PbCl2, sheet
functional: PBE
hole mass (harmonic mean over directions): 1.878 m_e

SrMgOTe [Cmcm]
functional: SevenNet-l3i5 (machine-learned potential)
volume: 23.6 Å³/atom

CuAu-ordered InGaP2 [P-4m2], -1% (001) biaxial strain
functional: PBE
lattice constant a: 4.002 Å
lattice constant c: 5.817 Å
density: 4.394 g/cm³
mean distance to the nearest neighbour: 2.440 Å
shortest distance from P to its first shell of neighbours: 2.404 Å
longest distance from P to its first shell of neighbours: 2.547 Å

cesium potassium manganese fluoride (CsK3Mn2F12) [P-4m2]
functional: PBE+U
magnetic moment: 0.33 μB/atom

KSn2NF2 [P-6m2], external pressure of 2 GPa
functional: PBE
calculated smallest direct gap: 0.262 eV

cesium iodide (CsI) [Fm-3m]
functional: GW (G₀W₀@PBE)
calculated band gap: 5.87 eV
experiment: CsI (Pm-3m): band gap 6.2 eV

barium aluminum zirconium oxide (BaAl2ZrO6) [R32], external pressure of 6 GPa
functional: PBE
change in volume: -3.505 %

wurtzite BN, -2% (10-10) biaxial strain
functional: PBEsol
volume: 5.7 Å³/atom
experiment: unstrained BN (F-43m): volume 5.91 Å³/atom (diffraction)

indium gallium arsenide (In2GaAs3) [P3m1], +4.5% (0001) biaxial strain
functional: PET-OMat-S+D3(BJ) (machine-learned potential)
remark: without LO-TO splitting
highest zone-center phonon: 236 cm-1

manganese zinc sulfide (MnZn4S5) [P3m1]
functional: PBE
magnetic moment: 0.50 μB/atom

Ge2MoCrTe6, sheet, +1% biaxial strain in its plane
functional: PBE
electron affinity: 4.79 eV

NaLaRu2O6 [I-42m], +0.8% biaxial strain in the (001) plane
functional: PBE
remark: doubtful
density of states within about 0.2 eV of the Fermi level: 0.440 states/eV per atom
spin polarisation near the Fermi level: -51.44 %

vanadium molybdenum selenide (VMoSe4) [P2_1/m]
functional: PBE+D3(BJ)
magnetic moment: 0.10 μB/atom

yttrium scandium aluminum oxide (Y2ScAlO6) [P4/mmm]
functional: PBE
remark: doubtful
hole mass (harmonic mean over directions): 0.719 m_e

hafnium molybdenum nitride (Hf2MoN3) [Immm], external pressure of 12 GPa
functional: CHGNet 0.3.0 (machine-learned potential)
volume: 10.7 Å³/atom

BiNbS2Se2, sheet, +4.5% biaxial strain in its plane
functional: HSE06@PBE
calculated band gap: 1.53 eV

Ta2NS [Amm2], uniaxial strain ε = +1.2% along [010]
functional: PBEsol
volume: 13.8 Å³/atom

Pd2Ni2SiGe3 [Pm]
functional: MACE-MPA-0 (machine-learned potential)
bulk modulus: 127 GPa

lithium tantalum vanadium oxide (Li2TaVO6) [C2/m], same cell size and shape as Li2TaNbO6
functional: r²SCAN0
calculated smallest direct gap: 4.053 eV

hafnium zirconium nitride (Hf5ZrN6) [P2/m], -1% (001) biaxial strain
functional: PET-OMat-S (machine-learned potential)
energy relative to the unstrained cell: 2.967 meV/atom
mean in-plane stress, positive in tension: -4.099 GPa

BaSrRuTiO6 [I-4m2]
functional: PBE
volume: 12.7 Å³/atom

SiGeO4 [P1]
functional: SCAN
electron effective mass: 0.58 m_e

monoclinic InSe
functional: rev-vdW-DF2
lowest optical phonon at the zone centre (negative if imaginary): 51.62 cm⁻¹

HfZrSiGeO8 [I-4], strained +2.25% in shear between [110] and [001]
functional: PET-OMAD-S (machine-learned potential)
energy relative to the unstrained cell: 1.211 meV/atom
shear stress: 1.705 GPa

yttrium iron cobalt boride (Y2FeCo3B4) [C222], uniaxial strain ε = +3.6% along [001]
functional: r2SCAN
volume: 12.1 Å³/atom

PbSnSTe [Pmmn], -1.2% uniaxial strain along [001]
functional: PBE
remark: without LO-TO splitting
highest zone-center phonon: 161 cm-1

scandium titanium nitride (ScTi3N4) [Pm-3m]
functional: PBE
lattice constant a: 4.307 Å
density: 5.083 g/cm³
mean distance to the nearest neighbour: 2.153 Å
shortest distance from N to its first shell of neighbours: 2.153 Å
longest distance from N to its first shell of neighbours: 2.153 Å

intermetallic CdAgCu2 [P4/mmm]
functional: PET-OMAD-S (machine-learned potential)
lowest optical phonon at the zone centre (negative if imaginary): 94.62 cm⁻¹

Sr2FeO3F [P4/nmm], -0.5% (001) biaxial strain
functional: r2SCAN
largest spin moment on one atom: 3.945 μB

rubidium silver bromide (RbAgBr2) [P-3m1]
functional: PBE+D3(BJ)
formation energy: -1.17 eV/atom

vanadium tantalum hafnium carbide (VTaHfC3) [P3m1]
functional: PBEsol
resistivity times mean free path, ρλ (along c): 19.77 10⁻¹⁶ Ω m²

Sn2CGe [P-4m2]
functional: PBEsol
bulk modulus: 78 GPa